marcasite-type RuAs2 [Pnnm] by PET-OMAD-S (machine-learned potential) -> atomic volume 17 A^3/atom [experiment: volume 16.61 Å³/atom (diffraction)]